Measurements on HfO2 (P21/c) find a volume of 11.53 Å³/atom (diffraction).
Q: What does DFT (PBEsol) give for anatase hafnium oxide?
A: The volume is 13.7 Å³/atom.

Task: estimate the DFT (PBEsol) result for lithium cobalt oxide (LiCo$_{3}$O$_{6}$) in C2/m, #12 (+2% (001) biaxial strain).
Answer: volume 9.9 Å³/atom

Experiment gives Na3Sb (P63/mmc) at ambient pressure a volume of 29.48 Å³/atom (diffraction).
Q: What does r2SCAN meta-GGA give for sodium antimonide (Na$_{3}$Sb) in Pmm2, #25 (2 GPa)?
A: The volume is 25.9 Å³/atom.

Task: estimate the DFT-LDA result for ordered Cd$_{0.2}$Hg$_{0.8}$Se$_{0.2}$Te$_{0.8}$ in R$\bar{3}$m, #166.
Answer: volume 25.8 Å³/atom

Q: What does DFT (PBE) give for titanium niobium oxide (TiNbO$_{4}$) in P$\bar{4}$m2, #115 (5 GPa)?
A: The volume is 10.2 Å³/atom.

In the lab, unstrained MgAl2C2 (P-3m1) shows a volume of 11.49 Å³/atom (298 K, diffraction).
Q: What does PET-OMat-S (machine-learned potential) give for T2-MgAl$_{2}$C$_{2}$ in P$\bar{3}$m1, #164 (-2.4% (11$\bar{2}$0) biaxial strain)?
A: The volume is 11.1 Å³/atom.

Q: What does DFT-LDA give for PbGeCTe in P3m1?
A: The volume is 20.5 Å³/atom.

Task: estimate the PBE+U result for SrCrSi$_{3}$O$_{9}$ in Cc, #9.
Answer: volume 13.0 Å³/atom

In experiments on NiAs2 (Pa-3), the volume is 16.01 Å³/atom (diffraction).
Q: What does MACE-MPA-0 (machine-learned potential) give for pyrite-type NiAs2 in Pa-3?
A: The volume is 16.0 Å³/atom.

Q: What does PBE+D3(BJ) give for ordered MoSSe$_{0.25}$Te$_{0.75}$ in Cm, #8 (+1.6% (100) biaxial strain)?
A: The volume is 20.6 Å³/atom.

Task: estimate the DFT-LDA result for ordered Na$_{0.5}$Li$_{0.5}$S in P6$_{3}$/mmc, #194.
Answer: volume 17.9 Å³/atom

Q: What does DFT (PBEsol) give for ruthenium nickel germanide (Ru$_{5}$Ni$_{3}$Ge$_{4}$) in Pmm2, #25?
A: The volume is 13.1 Å³/atom.

Task: estimate the DFT (PBEsol) result for intermetallic RuCuAl$_{4}$ in P2$_{1}$/m, #11 (+3% [001] uniaxial strain).
Answer: volume 16.1 Å³/atom

Q: What does PET-MAD-S 1.6 (machine-learned potential) give for ordered Ta$_{0.75}$Nb$_{0.25}$C in Pmmm, #47 (-0.75% [001] uniaxial strain)?
A: The volume is 11.1 Å³/atom.

Experiment gives unstrained Cu (Fm-3m) a volume of 11.49 Å³/atom (180 K, diffraction).
Task: estimate the SevenNet-0 (machine-learned potential) result for hcp copper (+1.6% (0001) biaxial strain).
Answer: volume 12.0 Å³/atom

Task: estimate the DFT (PBEsol) result for tantalum vanadium selenide (Ta$_{3}$VSe$_{10}$) in Cm, #8.
Answer: volume 28.1 Å³/atom

Q: What does r2SCAN meta-GGA give for intermetallic AuScGa$_{2}$ in Fm$\bar{3}$m, #225?
A: The volume is 17.4 Å³/atom.

Task: estimate the DFT (PBEsol) result for platinum nickel silicide (Pt$_{3}$Ni$_{5}$Si$_{4}$) in P3m1, #156.
Answer: volume 12.3 Å³/atom

Measurements on CsCdN3O6 (R3) find a volume of 14.77 Å³/atom (diffraction).
Q: What does MACE-MPA-0+D3(BJ) (machine-learned potential) give for CsCdN$_{3}$O$_{6}$ in R3, #146?
A: The volume is 15.2 Å³/atom.

Task: estimate the DFT (PBEsol) result for titanium orthosilicate (TiSiO$_{4}$) in F$\bar{4}$3m, #216.
Answer: volume 20.6 Å³/atom

Task: estimate the MACE-MPA-0 (machine-learned potential) result for intermetallic Mn$_{2}$Cu$_{3}$ in I4/mmm, #139 (+0.5% [100] uniaxial strain).
Answer: volume 13.1 Å³/atom

Q: What does PBEsol+D3(BJ) give for Cs$_{4}$SeS$_{4}$ in P$\bar{4}$3m, #215 (+1.5% (111) biaxial strain)?
A: The volume is 35.3 Å³/atom.

Q: What does GFN1-xTB (tight binding) give for ordered Ga$_{0.4}$Al$_{0.6}$P$_{0.6}$As$_{0.4}$ in R3m, #160?
A: The volume is 22.1 Å³/atom.

Q: What does MACE-MPA-0 (machine-learned potential) give for Pt2NiAg2Cu7 in Pmm2?
A: The volume is 13.6 Å³/atom.

Task: estimate the DFT-LDA result for Al$_{3}$NPAs in P3m1, #156.
Answer: volume 17.1 Å³/atom

Q: What does DFT (PBEsol) give for hafnium zirconium vanadium sulfide (Hf$_{2}$ZrV$_{2}$S$_{10}$) in R3m, #160?
A: The volume is 17.9 Å³/atom.

As measured, Cr (Im-3m) has a volume of 11.99 Å³/atom (diffraction).
Q: What does DFT (PBEsol) give for α-chromium?
A: The volume is 11.1 Å³/atom.

In the lab, ZrC (Fm-3m) shows a volume of 12.98 Å³/atom (298 K, diffraction).
Q: What does DFT (PBEsol) give for zirconium carbide (ZrC) in P6$_{3}$mc, #186?
A: The volume is 15.9 Å³/atom.

Q: What does PET-OMat-S (machine-learned potential) give for intermetallic PdNiSn$_{2}$ in P2$_{1}$/m, #11?
A: The volume is 18.6 Å³/atom.

Task: estimate the PET-OMat-S (machine-learned potential) result for B$_{6}$PSb$_{5}$ in P3m1, #156.
Answer: volume 17.2 Å³/atom

Task: estimate the r2SCAN meta-GGA result for lanthanum lutetium oxide (La$_{3}$LuO$_{6}$) in Cm, #8.
Answer: volume 15.5 Å³/atom

Q: What does MACE-MPA-0 (machine-learned potential) give for triiron aluminide (Fe$_{3}$Al) in Fm$\bar{3}$m, #225?
A: The volume is 12.1 Å³/atom.